Simulation summary

crystal; symmetry; functional; remark; formation enthalpy [eV per atom]; expt.
tephroite (manganese orthosilicate); -; BEEF-vdW; -; -2.09; formation enthalpy = -1730.5 kJ/mol (298 K)
cotunnite-type strontium hydride; Pnma; r²SCAN; -; -0.66; formation enthalpy = -180.5 kJ/mol, or -0.6236 eV/atom (298 K)
α-potassium hydrogen difluoride; -; LAK; -; -2.48; formation enthalpy = -927.7 kJ/mol, or -2.404 eV/atom (298.15 K)
cubic Laves phase GdFe2; -; r²SCAN; -; 0.00; formation enthalpy = -35 kJ/mol (at 298 K, by solution calorimetry)
CaPtO3; Cmcm; r²SCAN0; -; -1.80; -
Cs2ZnSn3Se8; P212121; BLYP; it relaxed far from the starting structure; -0.70; -
orpiment (arsenic(III) sulfide); -; r²SCAN-L; -; -0.17; formation enthalpy = -88.7 kJ/mol (orpiment, single crystal, 298 K)
L12 trinickel aluminide; -; r²SCAN+D3; -; -0.43; formation enthalpy = -153.1 kJ/mol (cubic, 298 K)
KAsSe2; Cc; RPBE; -; -0.61; -
C15 ZrMo2; Fd-3m; HSE; -; -0.12; formation enthalpy = -17.4 kJ/mol (powder, high-temperature direct synthesis calorimetry)
KSb5S8; Pc; r²SCAN-L; -; -0.48; -
spinel Sn3N4; Fd-3m; HSE06, corrected for spin-orbit coupling; -; 0.24; -
corundum-type titanium(III) oxide; -; optB86b-vdW; -; -3.11; formation enthalpy = -1520.8 kJ/mol (s-A (low-temperature), 298 K)
Ru2MnGe; Fm-3m; PBE0; -; -0.45; -
L12 ZrRh3; Pm-3m; OFR2; -; -0.70; -
Ba3Dy2P4S16; Pbcn; LAK; -; -1.39; -
spinel CdCr2S4; Fd-3m; vdW-DF-cx; -; -0.73; -
C15 HfCo2; Fd-3m; MS2; -; -0.35; formation enthalpy = -118.2 kJ/mol (298 K, direct synthesis calorimetry)
TaCl3; C2/m; r²SCAN-L; -; -1.38; TaCl3 (phase not stated): formation enthalpy = -130.5 kcal/mol, or -1.415 eV/atom (298 K)
AlN (aluminum nitride); F-43m; optB86b-vdW; -; -1.56; AlN (hexagonal, P63mc): formation enthalpy = -318.6 kJ/mol
K4Si23; Pm-3n; vdW-DF2; -; 0.04; -
B2 GdRh; -; vdW-DF2; -; -0.92; formation enthalpy = -144.8 kJ/mol (powder, direct synthesis calorimetry)
zircon dysprosium vanadate; -; PBE+D3; -; -3.06; -
CsCl-type CsBr; Pm-3m; BLYP; -; -1.81; formation enthalpy = -405.4 kJ/mol (298.15 K)